{"compound": "(01-12)-oriented rhombohedral ordered In0.5Al0.5F3 surface", "space_group": "R-3", "method": "r2SCAN meta-GGA", "valence band maximum below the vacuum level [eV]": 9.56}
{"compound": "rhombohedral FeCo4Ni3", "space_group": "R-3m", "method": "r2SCAN meta-GGA", "maximum atomic magnetic moment μ_max [Bohr magnetons]": 3.04, "μ0M [T]": 1.66, "magnitude of the spin polarization at the Fermi level [%]": 72, "energy by which FM order is favored over the best competing order [meV per magnetic atom]": 112}
{"compound": "half-Heusler MgCuSb", "space_group": "F-43m", "method": "r²SCAN+rVV10", "density [g/cc]": 5.95, "energy above the convex hull of competing phases [meV/atom]": -56, "atomisation energy per atom [eV per atom]": 3.24, "Fermi-level density of states [per eV per atom]": 0.11}
{"compound": "tetragonal ScCoC2", "space_group": "P4/nmm", "method": "r2SCAN meta-GGA", "density [g/cc]": 5.31, "energy above the convex hull of competing phases [meV/atom]": 9, "atomisation energy per atom [eV per atom]": 6.34, "Fermi-level density of states [per eV per atom]": 0.11}
{"compound": "(11-20)-oriented rhombohedral (As2)(S6)2(As4O6)2 surface", "space_group": "R-3m", "method": "r²SCAN+rVV10", "surface energy per unit area [J m-2]": 0.14}
{"compound": "trigonal HgCdZn", "space_group": "P3m1", "method": "r²SCAN+rVV10", "charge-current spin polarization Pj (majority spin positive) [%]": 0.00, "root mean square Fermi velocity [10⁵ m/s]": 14.01, "minimum plasma frequency over all directions [eV]": 8.81, "ρ × λ [10⁻¹⁶ Ω m²]": 9.0, "ρλ figure of merit along the optimum axis [10⁻¹⁶ Ω m²]": 8.6, "highest ρλ among the transport axes [10⁻¹⁶ Ω m²]": 9.3}
{"compound": "delafossite cuprous ferrite", "space_group": "R-3m", "method": "r²SCAN+U", "calculated Kane energy EP of the lowest direct interband transition [eV]": 0.27, "calculated absorption onset relative to the band gap [eV]": 0.15, "birefringence Δn at 589 nm": 0.276, "index of refraction n for 589 nm light": 2.77}
{"compound": "tetragonal Cd3Ga2Si2As4S4", "space_group": "P-4", "method": "r2SCAN meta-GGA", "volume [Å^3/atom]": 23.4}
{"compound": "InTh3N5", "space_group": "P4/ncc", "method": "r²SCANh", "heat of formation [eV per atom]": -1.38}
{"compound": "orthorhombic cadmium diarsenide", "space_group": "Aea2", "system": "temperature: 300, bands: hse06, carriers: holes, doping: 19", "method": "AMSET without the carriers' screening of phonons (r²SCAN's bands fitted to HSE06's, with spin-orbit coupling)", "hole mobility at room temperature (AMSET) [cm²/(V s)]": 66, "μh (AMSET, 300 K, second-best axis) [cm²/(V s)]": 65, "polar optical phonon (POP) fraction of intrinsic hole scattering at room temperature [%]": 96, "polar optical phonon scattering rate of holes in the pure crystal at room temperature [per ps]": 31.9, "hole mobility at p = 10¹⁹ cm⁻³ and 300 K (AMSET) [cm²/(V s)]": 36, "electrical conductivity σ computed with AMSET for 10¹⁹ cm⁻³ hole doping at room temperature [S/cm]": 58, "experiment": "CdAs2 (I4122): hole mobility = 100 cm²/(V s) (300 K)"}
{"compound": "rhombohedral ordered Sn0.5Ge0.5As", "space_group": "R3m", "method": "r²SCAN+rVV10", "density [g/cc]": 5.36, "energy above the convex hull of competing phases [meV/atom]": 62, "atomisation energy per atom [eV per atom]": 3.43, "Fermi-level density of states [per eV per atom]": 0.06}
{"compound": "triclinic Li3Sc7Ge4Mo12S42", "space_group": "P1", "system": "gap: HSE06, wavelength: 1310, height: 262", "method": "r²SCAN with the gap of HSE06, with independent particles", "highest principal refractive index n_max (1310 nm)": 3.15}
{"compound": "Mg2GeO4", "space_group": "Fd-3m", "system": "temperature: 300", "method": "Boltzmann equation in the hybrid HSE06", "mean phonon thermal conductivity at room temperature from Boltzmann transport with the HSE06 hybrid functional [W/m·K]": 31.35, "HSE06 Boltzmann-transport lattice thermal conductivity κl along the poorest-conducting direction at room temperature [W/m·K]": 31.35, "max-to-min anisotropy ratio of the phonon thermal conductivity at room temperature from HSE06 BTE calculations": 1.00, "average phonon linewidth as a percentage of frequency at room temperature from a BTE calculation at the HSE06 level [%]": 0.87, "off-diagonal fraction κOD/κL at room temperature from phonon Boltzmann transport at the HSE06 level [%]": 2.07}
{"compound": "triclinic strontium orthotellurate", "space_group": "P-1", "method": "HSE06 hybrid DFT", "heat of formation [eV per atom]": -2.36}
{"compound": "cubic ZnBe3Se4", "space_group": "P-43m", "method": "HSE06 hybrid DFT", "heat of formation [eV per atom]": -0.89}
{"compound": "monoclinic Rb2V2WTeO12", "space_group": "C2", "method": "r²SCAN+U", "magnetic moment [μ_B/atom]": 0.00}
{"compound": "SbSe", "space_group": "Pbcm", "method": "r²SCAN+rVV10", "heat of formation [eV per atom]": -0.21}
{"compound": "orthorhombic CuSbTeS", "space_group": "Pnma", "method": "r²SCAN with independent particles and HSE06's gap", "polarization anisotropy of the absorption onset [eV]": 0.25, "electronic contribution to the relative permittivity at the independent-particle level": 15.89, "maximum theoretical power conversion efficiency (PCE) of a solar absorber layer 30 nm thick [%]": 15.4, "abs. coeff. (589 nm) [per μm]": 36.42}
{"compound": "tetragonal KBa5Ru2H13O", "space_group": "P4/m", "method": "r2SCAN meta-GGA", "magnetic moment [μ_B/atom]": 0.00}
{"compound": "triclinic barium hexatitanate", "space_group": "P-1", "method": "r2SCAN meta-GGA", "magnetic moment [μ_B/atom]": 0.00}
{"compound": "RuSi", "space_group": "Pnma", "system": "spin-orbit: if heavy", "method": "r2SCAN meta-GGA", "r2SCAN square-wire resistivity ρ (w = 8 nm, T = 300 K, any SOC correction included) [μΩ-cm]": 48.8}
{"compound": "delafossite AgAlO2", "space_group": "R-3m", "system": "carriers: holes", "method": "PBEsol, with HSE06's band energies", "magnitude of the Seebeck coefficient at a hole concentration of 10¹⁸ cm⁻³ in that model [μV K⁻¹]": 710, "hole DOS effective mass from the HSE06 band structure [mₑ]": 8.93}
{"compound": "cubic ScTc2", "space_group": "Fd-3m", "method": "isotropic Eliashberg theory in r²SCAN", "isotropic Eliashberg Tc (r2SCAN) [K]": 13.4, "experiment": "ScTc2 (P63/mmc): superconducting temperature = 10.9 K"}
{"compound": "rhombohedral CsSr2As", "space_group": "R-3m", "method": "r²SCAN+rVV10", "max. eigenvalue of the ωp tensor [eV]": 2.33}